First-principles data

We ran evGW0@r2SCAN on MgAgAs-type GePtTi (+3% biaxial (110) strain at constant perpendicular cell length) and found that its calculated band gap is 1.17 eV.
We ran rVV10 on NbIO4F2 in P1 and found that its mean distance from Nb to its 4 nearest neighbours is 1.935 Å.
We ran PET-MAD-S 1.6 (machine-learned potential) on AuSb in Cmcm and found that its volume is 25.2 Å³ per atom.
When Mg2NSc6 in Fm-3m is calculated with r²SCAN, the formation energy is -0.50 eV per atom.
We ran optB88-vdW on Mo3Ni2V3 in R32 and found that its net magnetic moment is 0.10 μB per atom.
We ran HSE on PbMg3Zn2Se6 in Cm and found that its calculated band gap is 2.54 eV.
In experiments on unstrained LaAlO3 (R-3c), the refractive index is 2 (single crystal, at 611 nm). In experiments on unstrained LaAlO3 (perovskite, R-3c), the electronic permittivity is 4.51 (single crystal, FTIR reflectivity with factorized TO-LO fit). When rhombohedral lanthanum aluminate (biaxially strained by -4.5% in the (0001) plane) is calculated with r²SCAN, the lowest optical phonon at the zone centre (negative if imaginary) is 154.1 cm⁻¹, the mean electronic relative permittivity is 4.463, the long-wavelength refractive index (mean over directions) is 2.113 and the birefringence (extraordinary less ordinary index) is -0.002.
We ran HISS on BaPdZn2 in R3m and found that its calculated band gap is 0.00 eV.
When Mg9InAl2 in P4/mmm is calculated with HSE, the calculated band gap is 0.00 eV.
We ran GGA-PBEsol on Cd2Sc in P6/mmm (lattice parameters set to ScZn2 values) and found that its density of states within about 0.2 eV of the Fermi level is 0.708 states/eV per atom and its mean Fermi velocity is 4.589 10⁵ m/s.
When MoNb2Si2 in P4/mbm is calculated with GGA-PBEsol, the resistivity at 300 K is 40.2 μΩ cm.
When KNa4CuO2Se in P4/mmm is calculated with mBEEF, the volume is 20.8 Å³ per atom.